Compound & Space group & Case & Method & Remark & Result & experiment \\
\hline
c-BN & - & - & r²SCAN+D4 & - & volume 5.9 Å³ per atom & volume 5.91 Å³/atom (diffraction) \\
zinc-blende SiGe & F-43m & - & LDA & - & shear modulus (Hill average) 62.49 GPa; Young's modulus (Hill average) 150.9 GPa; energy relative to the P-3m1 structure -5.51 meV/atom & - \\
MoSe$_{2}$Te$_{2}$W & #156 & at p = 1 GPa & HSE06@PBE & - & computed band gap 0.92 eV & - \\
NiO & #225 & - & r²SCAN+rVV10 & not the ground state & net moment 1.00 μB per atom & - \\
Mo$_{3}$S$_{7}$SeW & #156 & -4.5% [1$\bar{1}$00] uniaxial strain & HSE06@PBE & - & computed band gap 1.17 eV & - \\
Fe$_{4}$P & #221 & - & GGA-PBEsol & - & density of states within about 0.2 eV of the Fermi level 1.261 states/eV per atom; spin polarisation near the Fermi level -31.96 %; largest spin moment on one atom 3.076 μB & - \\
LaAu3SiAl & P2/m & - & GGA-PBEsol & - & density of states within about 0.2 eV of the Fermi level 0.369 states/eV per atom & - \\
C$_{2}$NbSi & #156 & biaxially strained by +1.6% in the (0001) plane & GGA-PBE & - & lattice constant a 3.274 Å; lattice constant c 16.36 Å; density 4.757 g/cm³; mean distance to the nearest neighbour 1.980 Å; shortest distance from C to its first shell of neighbours 1.896 Å; longest distance from C to its first shell of neighbours 2.160 Å & - \\
Co$_{3}$PtSi$_{4}$ & #146 & - & GGA-PBEsol & - & energy of formation -0.60 eV per atom & - \\
Li$_{8}$O$_{6}$Sn & #185 & - & LDA & without LO-TO splitting & top optical phonon 723 cm⁻¹ & - \\
Al4P3As & Amm2 & +1% biaxial strain in the (001) plane & GGA-PBE & without LO-TO splitting & top optical phonon 413 cm⁻¹ & - \\
ordered MoSe$_{1.5}$Te$_{0.5}$ & #44 & biaxially strained by +3% in the (010) plane & r²SCAN+rVV10 & - & computed smallest direct gap 0.683 eV & MoSe1.5Te0.5 (alloy, P63/mmc): optical gap 1.42 eV (1 layer, photoluminescence peak) \\
TiWTe8 & P422 & - & MACE-MPA-0 (machine-learned potential) & - & energy of formation -0.25 eV per atom & - \\
corundum O$_{3}$V$_{2}$ & - & - & GGA-PBEsol & doubtful & density of states within about 0.2 eV of the Fermi level 0.304 states/eV per atom; spin polarisation near the Fermi level 18.85 % & - \\
O$_{5}$PTa & #15 & - & r²SCAN & - & volume 12.7 Å³ per atom & O5PTa (P21/c): volume 14.08 Å³/atom (diffraction) \\
B$_{6}$C$_{6}$LaY & #160 & biaxially strained by +2% in the (0001) plane, cell otherwise fixed & GGA-PBEsol & - & density of states within about 0.4 eV of the Fermi level 0.200 states/eV per atom; energy relative to the unstrained cell 7.213 meV/atom; mean in-plane stress, positive in tension 5.932 GPa & - \\